Simulation summary

When Ga$_3$PSb$_2$ (Imm2, orthorhombic) ((010) biaxial strain, ε = -2.4%) is calculated with GGA-PBEsol (remark: without LO-TO splitting), the top zone-centre optical mode is 356 cm-1.

When PtCoK$_2$F$_6$ (P4/mmm, tetragonal) is calculated with GGA-PBEsol, the ΔH$_f$ is -1.81 eV atom⁻¹.

We ran GGA-PBE on TiSiO$_4$ (titanium orthosilicate) (F$\bar{4}$3m, cubic) and found that its lowest zone-centre optic mode frequency (negative when imaginary) is 22.91 cm-1, its average electronic part of the relative permittivity is 2.600, its zero-frequency electronic refractive index (directional average) is 1.612 and its birefringence (n$_e$ − n$_o$) is 0.000.

We ran rev-vdW-DF2 on MgPb3O4 (I4mm) and found that its volume is 19.5 Å³ per atom.

We ran BLYP on SnZrBa$_2$O$_6$ (P4/mmm, tetragonal) (P4/mmm-ordered, unlike-pair fraction 33%) and found that its calculated energy band gap is 1.13 eV. When BaZr0.5Sn0.5O3 (alloy, Pm-3m) is measured, the band gap is 4.2 eV (UV-vis diffuse reflectance at room temperature).

When cubic barium titanate (Pm$\bar{3}$m, cubic) is calculated with PET-MAD-S 1.6 (machine-learned potential), the volume is 12.7 Å³ per atom. Experiment gives it a volume of 12.86 Å³/atom (diffraction).

We ran WC on SnO (tin monoxide) (Fm$\bar{3}$m, cubic) and found that its C$_{11}$ is 149.5 GPa, its C$_{12}$ is 87.40 GPa, its C$_{13}$ is 97.83 GPa, its C$_{33}$ is 140.4 GPa and its C$_{44}$ is 42.72 GPa.

We ran GGA-PBE on CdTi (P4/nmm, tetragonal) and found that its density of states within about 0.2 eV of the Fermi energy is 0.650 states/eV per atom.

We ran HSE06@PBE on AlGa$_2$As$_3$ (I$\bar{4}$m2, tetragonal) ((001) biaxial strain, ε = +2%) and found that its calculated energy band gap is 0.99 eV.

When tetragonal PbTiO3 (P4mm) is calculated with r²SCAN, the ΔH$_f$ is -2.58 eV atom⁻¹. In experiments on it, the formation enthalpy is -1194 kJ/mol, or -2.476 eV/atom (298 K, Kubaschewski's thermochemical tables).

When TiSi$_5$N$_8$ (I$\bar{4}$, tetragonal) (at a pressure of 3 GPa) is calculated with GFN1-xTB (tight binding), the calculated energy band gap is 1.31 eV.

We ran AM05 on PdPt$_3$Co$_2$Si$_3$ (Amm2, orthorhombic) (remark: doubtful: it includes the strain energy of another functional's geometry) and found that its ΔH$_f$ is -0.49 eV atom⁻¹.

We ran DFT-LDA on ordered In$_{0.5}$Ga$_{0.5}$P$_{0.5}$Sb$_{0.5}$ (Pm, monoclinic) and found that its density of states within about 0.2 eV of the Fermi energy is 0.079 states/eV per atom.

We ran PET-MAD-S 1.6 (machine-learned potential) on a two-dimensional crystal of In$_2$Te$_2$S and found that its ΔH$_f$ is -0.42 eV atom⁻¹.

We ran GGA-PBEsol on Cu$_6$NiPt (P4/mmm, tetragonal) (remark: without LO-TO splitting) and found that its top zone-centre optical mode is 292 cm-1.

We ran SevenNet-l3i5 (machine-learned potential) on GeSc$_2$Se$_2$Te$_2$ (Imm2, orthorhombic) and found that its ΔH$_f$ is -0.99 eV atom⁻¹.

We ran PET-OMat-S (machine-learned potential) on ordered TiSi$_{0.75}$Ge$_{0.25}$ (P2/m, monoclinic) (remark: without LO-TO splitting) and found that its top zone-centre optical mode is 373 cm-1.

When Zn2Sb2Te5 (P-3m1) is calculated with rev-vdW-DF2 (remark: doubtful), the density of states within about 0.2 eV of the Fermi energy is 0.138 states/eV per atom.

We ran GGA-PBE on ordered Pb$_3$Hg$_{0.5}$Zn$_{0.5}$Se$_4$ (P2/m, monoclinic) and found that its ΔH$_f$ is -0.48 eV atom⁻¹.

When a sheet of LaYGeI2 (+0.75% biaxial strain in its plane) is calculated with r²SCAN, the effective mass of electrons is 0.32 m_e.

We ran TPSS on TiNiSi2 (P4/mmm) (+1% uniaxial strain along [001]) and found that its density of states within about 0.2 eV of the Fermi energy is 0.471 states/eV per atom.

We ran GGA-PBE on FeCo$_3$ (P$\bar{3}$m1, trigonal) (constrained to the Co$_3$Al lattice) (remark: doubtful) and found that its density of states within about 0.2 eV of the Fermi energy is 1.280 states/eV per atom.

We ran GGA-PBE on α-Ga2O3 (R-3c) (-1.2% uniaxial strain along [0001]) and found that its a-axis lattice constant is 5.080 Å, its lattice constant c is 13.48 Å, its mass density is 6.201 g/cm^3, its nearest-neighbor distance averaged over all atoms is 1.952 Å, its minimum first-shell distance around Ga is 1.952 Å and its maximum distance from Ga to its first-shell neighbors is 2.104 Å. Measurements on unstrained Ga2O3 (alpha, R-3c) find a density of 6.44 g/cm³. Measurements on unstrained Ga2O3 (corundum, R-3c) find a = 4.982, c = 13.439 Å.

We ran MACE-MPA-0 (machine-learned potential) on hexagonal tungsten mononitride (P$\bar{6}$m2, hexagonal) (under uniaxial strain of +0.75% in the [11$\bar{2}$0] direction) and found that its volume is 9.9 Å³ per atom. Measurements on unstrained WN (P-6m2) find a volume of 10.23 Å³/atom (diffraction).